Calculated properties

ScBiSb2Te6 (R3m) by optB86b-vdW (remark: doubtful: it includes the strain energy of another functional's geometry) => formation enthalpy -0.42 eV atom⁻¹
orthorhombic FrK3F4 (Cmmm) by r2SCAN+SOC => electron effective mass m* 0.46 m_e
monoclinic Hf2ZrSe4S2 (Cm) by r2SCAN+D3(BJ) => mh* (harmonic average over directions) 0.735 m_e
cubic MoCu2 (Fd-3m) by r2SCAN-L => calculated bandgap energy 0.00 eV
orthorhombic Ag2CdSnSe2Te2 (Fmm2) by PET-MAD-S 1.6 (machine-learned potential) => minimum optical phonon frequency ω_min at the Γ point (imaginary modes negative) 27.53 cm-1, lattice thermal conductivity at room temperature, averaged over x, y and z 0.991 W/m-K, mean phonon thermal conductivity κph at room temperature, excluding phonon-isotope scattering 0.995 W/m-K
trigonal HfPbSe3Te (P3m1) by rVV10 => average volume per atom 28.7 Å³ per atom
SrCdAsI (R-3m), +2% biaxial strain in the (0001) plane by HSE06+D3(BJ) => calculated smallest direct gap 1.367 eV, ΔE vs. the undeformed cell 5.852 meV per atom, mean in-plane stress σ∥ (positive = tensile) 1.476 GPa
rhombohedral Be4HgS5 (R3m) by GW (G0W0@r2SCAN) => calculated bandgap energy 2.28 eV
tetragonal Cd2La3In (P4/mmm) by GGA-PBEsol => isotropic shear modulus μ (Hill approximation) 15.48 GPa, Young's modulus (Voigt–Reuss–Hill average) 42.06 GPa, second-order elastic constant C11 53.84 GPa, second-order elastic constant C12 44.58 GPa, second-order elastic constant C13 47.67 GPa, second-order elastic constant C33 60.85 GPa
Ga3Al2As3P2 (Cm) by HSE06 => calculated smallest direct gap 2.182 eV
tetragonal InAl4P5 (I-4) by r²SCAN (remark: without LO-TO splitting) => highest-frequency Γ mode without LO–TO splitting 441 cm-1
cubic AgGaC4N4 (P-43m) by WC => formation enthalpy 0.46 eV atom⁻¹
orthorhombic VGa (Cmcm), (001) plane strained biaxially by +1.5%, remaining dimensions unchanged by GGA-PBEsol (remark: without LO-TO splitting) => highest-frequency Γ mode without LO–TO splitting 297 cm-1
Cd6PtAg (Amm2) by r2SCAN+D3(BJ) => average volume per atom 20.1 Å³ per atom
cubic Cs2RbAsF6 (Fm-3m) by LDA => calculated smallest direct gap 4.352 eV
Ga3Al2N4As (R3m) by HSE06 => formation enthalpy -0.67 eV atom⁻¹
cubic Y3FeSb (Pm-3m) by r²SCAN => minimum optical phonon frequency ω_min at the Γ point (imaginary modes negative) 72.36 cm-1
NbB3 (R-3m), on the lattice of MoB3 by MACE-MPA-0 (machine-learned potential) (remark: without LO-TO splitting) => highest-frequency Γ mode without LO–TO splitting 848 cm-1
monoclinic La4YSi2O12 (Cm) by HSE06 => mean density of states in a window of roughly ±0.4 eV centred on EF 0.328 states/eV per atom
Ti2Sn3C5 (P3m1) by WC (remark: doubtful: it includes the strain energy of another functional's geometry) => formation enthalpy 0.38 eV atom⁻¹
monoclinic Mg2ZrS3O (Cm) by GGA-PBEsol => average volume per atom 20.8 Å³ per atom
LiRbHgTe (F-43m) by HSE06 => calculated smallest direct gap 1.930 eV, median photon energy hν for optical transitions 3.720 eV
tetragonal BSi2P (I-42d) by PET-OMAD-S (machine-learned potential) (remark: without LO-TO splitting) => highest-frequency Γ mode without LO–TO splitting 765 cm-1
hexagonal Ni3Sn (P6_3/mmc), under biaxial strain of +0.8% in the (0001) plane by r²SCAN => a 5.287 Å, unit cell dimension c 4.183 Å, density ρ 9.668 g/cm3, mean NN distance 2.550 Å, minimum first-shell distance around Sn 2.631 Å, largest Sn–ligand distance in the first coordination shell 2.644 Å; vs experimental value: unstrained Ni3Sn (Mg3Cd type (D0_19), low-temperature form, P63/mmc): a = 5.286, c = 4.242 Å
Hg5SSe4 (I-4m2) by SOGGA => formation enthalpy -0.17 eV atom⁻¹
ZrSSe (P3m1) by r2SCAN+rVV10 => calculated smallest direct gap 1.558 eV
hexagonal TaCuSe2 (P6_3mc) by HSE06 => formation enthalpy -0.68 eV atom⁻¹
tetragonal LaPdGaN (P4/nmm) by GGA-PBEsol (remark: without LO-TO splitting) => highest-frequency Γ mode without LO–TO splitting 576 cm-1
tetragonal NiCoS2 (P-4m2) by optB88-vdW => mean density of states in a window of roughly ±0.4 eV centred on EF 1.037 states/eV per atom, largest atomic spin magnetic moment 1.270 Bohr magnetons
orthorhombic Hf2Zr2CN3 (Pmmm) by PET-MAD-S 1.6 (machine-learned potential) (remark: without LO-TO splitting) => highest-frequency Γ mode without LO–TO splitting 568 cm-1
B2 CoGa (Pm-3m), at 9 GPa by AM05 => average volume per atom 11.1 Å³ per atom; vs experimental value: CoGa (Pm-3m) at ambient pressure: volume = 11.92 Å³/atom (diffraction)
CaMgTe2 (R-3m) by GGA-PBEsol => electron effective mass m* 0.33 m_e